| formula | space group | method | remark | result | experiment |
|---|---|---|---|---|---|
| Fe-Ga compound Fe5Ga | No. 12 | r2SCAN | - | largest atomic magnetic moment 2.73 Bohr magnetons; saturation magnetic polarisation Js 2.05 T; magnitude of the spin polarisation P at the Fermi energy 18 %; min(E_non-FM) − EFM 132 meV per magnetic atom | - |
| PrMnSi (praseodymium manganese silicide) | No. 129 | r2SCAN | 4f moments left out | largest atomic magnetic moment 3.62 Bohr magnetons; saturation magnetic polarisation Js 0.00 T; magnitude of the spin polarisation P at the Fermi energy 0.00 %; min(E_non-FM) − EFM -117 meV per magnetic atom | PrMnSi (Pmmn): ordered moment = 2.86 μB (for Mn, 2 K, neutron powder diffraction) |
| Fe3Rh3Ge2 | Pmmm | r2SCAN | - | largest atomic magnetic moment 3.25 Bohr magnetons; saturation magnetic polarisation Js 1.15 T; magnitude of the spin polarisation P at the Fermi energy 0.00 %; min(E_non-FM) − EFM 5 meV per magnetic atom | - |
| MnSn(BO3)2 | R-3 | HSE06 | - | largest atomic magnetic moment 4.34 Bohr magnetons; saturation magnetic polarisation Js 0.00 T; min(E_non-FM) − EFM -1 meV per magnetic atom | saturation moment per atom = 0.502 μB (powder, in a saturating field, 1.8 K, saturation magnetization in fields up to 14 T) |